Simulation summary

crystal, space group, case, method, remark, result, experimental value
Na2CdSnCl6, R3, "neutral cadmium-on-sodium antisite (Cd_Na) (site 2 of 2), 30 atoms per supercell, pure elements as reference", r2SCAN+D3(BJ), -, E_form 3.50 eV, -
NbMo, P4/nmm, -, PBEsol, -, density of states N(E) averaged over approximately E_F ± 0.2 eV 0.622 states/eV per atom; Voigt–Reuss–Hill shear modulus 83.22 GPa; Hill-averaged Young's modulus 222.9 GPa; C11 339.7 GPa; C12 209.9 GPa; C13 149.3 GPa, -
ordered Ge0.375Si0.625, P-4m2, "phosphorus substitutional on silicon (P_Si) (next to 2 Ge and 2 Si), 1 out of 20", HSE06, -, energy of substitution 0.56 eV, -
RbMgBi, P4/nmm, "(100) surface, 9.9 Å film", HSE06, -, theoretical smallest valence-to-conduction band gap at the same k-point 0.920 eV, -
rock-salt CdO, -, -, SevenNet-0 (machine-learned potential), -, cell volume per atom 13.7 A^3/atom, volume 12.94 Å³/atom (diffraction)
BaZn2Sb2(11-20), P-3m1, 9.1-Å-thick slab, r2SCAN+SOC, -, ionization energy 3.61 eV, -
CaRuGa2, R-3m, -, PBEsol, -, C13 36.97 GPa; C33 88.77 GPa; C44 32.65 GPa; Poisson's ratio (Hill) 0.310; polycrystalline longitudinal sound velocity 4.499 km/s; transverse elastic wave velocity in the polycrystal 2.360 km/s, -
CsH4AlO2F4, C2/c, "neutral F vacancy (site 1 of 2), 24-atom cell", AM05, doubtful: a label or description may not fit the structure that was computed, theoretical largest E_g near the Fermi energy 4.806 eV; theoretical occupied-unoccupied gap 0.466 eV, -